DFT results

At the GGA-PBE level, AgCu2Al [P-6m2] shows a volume of 16.7 Å³/atom.
At the GGA-PBEsol level, fcc Pt (-1.5% isotropic strain within the (001) plane) shows a volume of 14.9 Å³/atom. As measured, unstrained Pt (Fm-3m) has a volume of 15.08 Å³/atom (diffraction).
According to PET-OMAD-S (machine-learned potential), HfScB4 [#47] has a volume of 9.8 Å³/atom.
At the GGA-PBE level, Lu [#194] (uniaxial [0001] strain of -2%) shows a volume of 28.6 Å³/atom. When unstrained Lu (P63/mmc) is measured, the volume is 29.50 Å³/atom (diffraction).
According to r²SCAN, AgRhO2 [#166] has a volume of 11.9 Å³/atom.
According to PET-OMat-S (machine-learned potential), CsAu [#221] (-0.5% isotropic strain within the (001) plane) has a volume of 41.5 Å³/atom. In the lab, unstrained CsAu (Pm-3m) shows a volume of 38.60 Å³/atom (293 K, diffraction).
According to PW91, NbPt [#194] has a volume of 19.5 Å³/atom.
At the RPBE level, beta-CoGa shows a volume of 12.3 Å³/atom. In experiments on CoGa (Pm-3m), the volume is 11.98 Å³/atom (diffraction).
According to SevenNet-0 (machine-learned potential), ordered W0.5Mo0.5C [#187] has a volume of 10.5 Å³/atom.
At the RPBE level, ordered Cd0.5Hg0.5S [#156] shows a volume of 26.9 Å³/atom.
At the RPBE level, rock salt HfC [#225] shows a volume of 12.8 Å³/atom.
At the GGA-PBEsol level, Ca3Sb2 [#164] shows a volume of 32.0 Å³/atom.
According to r²SCAN, Li5Cd2 [#166] has a volume of 18.3 Å³/atom.
At the GGA-PBEsol level, rock-salt CaS [Fm-3m] (-1% uniaxial strain along [001]) shows a volume of 22.2 Å³/atom. As measured, unstrained CaS (Fm-3m) has a volume of 23.03 Å³/atom (diffraction).
At the GGA-PBEsol level, Sr2SO [#123] shows a volume of 22.4 Å³/atom.
According to rSCAN, CsCl-type LaMg has a volume of 31.3 Å³/atom. As measured, LaMg (Pm-3m) has a volume of 31.29 Å³/atom (diffraction).
According to GGA-PBE, HfSiO4 [I41/amd] (at 6 GPa) has a volume of 10.8 Å³/atom. Experiment gives HfSiO4 (I41/amd) at ambient pressure a volume of 10.73 Å³/atom (diffraction).
At the vdW-DF2 level, cubic ZrN shows a volume of 12.9 Å³/atom. In the lab, it shows a volume of 11.99 Å³/atom (diffraction).
According to EAM (force field), fcc Pd has a volume of 14.7 Å³/atom. Measurements on it find a volume of 14.75 Å³/atom (diffraction).
At the SevenNet-0 (machine-learned potential) level, NaN3 [R-3m] shows a volume of 15.3 Å³/atom.
At the GGA-PBEsol level, InF3 [#167] (remark: doubtful) shows a volume of 15.0 Å³/atom. Experiment gives InF3 (R-3c) a volume of 15.19 Å³/atom (diffraction).
At the GGA-PBEsol level, hcp Li [P63/mmc] (+1.5% uniaxial strain along [0001]) shows a volume of 20.5 Å³/atom. In experiments on unstrained Li (P63/mmc), the volume is 21.34 Å³/atom (78 K, diffraction).
At the GGA-PBE level, zinc-blende CdS [F-43m] shows a volume of 26.0 Å³/atom. When it is measured, the volume is 24.81 Å³/atom (diffraction).
At the GFN1-xTB (tight binding) level, cubic InP [#216] (uniaxial [110] strain of -2.4%) shows a volume of 26.4 Å³/atom. In experiments on unstrained InP (F-43m), the volume is 25.27 Å³/atom (diffraction).
According to GGA-PBEsol, CsCl-type MgRh [Pm-3m] has a volume of 14.6 Å³/atom. In experiments on it, the volume is 14.88 Å³/atom (diffraction).
According to r²SCAN, L10 AuCu has a volume of 14.6 Å³/atom. Measurements on it find a volume of 14.39 Å³/atom (diffraction).
According to optB86b-vdW, AlWCN [#156] has a volume of 11.9 Å³/atom.
At the GFN1-xTB (tight binding) level, B3N2P [#119] shows a volume of 7.8 Å³/atom.
At the optB88-vdW level, CaZn5 [P6/mmm] shows a volume of 16.9 Å³/atom.
At the GGA-PBE level, rock salt ScSb (+0.5% isotropic strain within the (110) plane) shows a volume of 25.5 Å³/atom. When unstrained ScSb (Fm-3m) is measured, the volume is 24.87 Å³/atom (diffraction).
At the r²SCAN level, YGa2 [P6/mmm] shows a volume of 20.8 Å³/atom. As measured, YGa2 (P6/mmm) has a volume of 21.05 Å³/atom (diffraction).
According to PBEsol+D3(BJ), LiZnP [#216] (at 4 GPa) has a volume of 14.0 Å³/atom. In the lab, LiZnP (F-43m) at ambient pressure shows a volume of 16.08 Å³/atom (diffraction).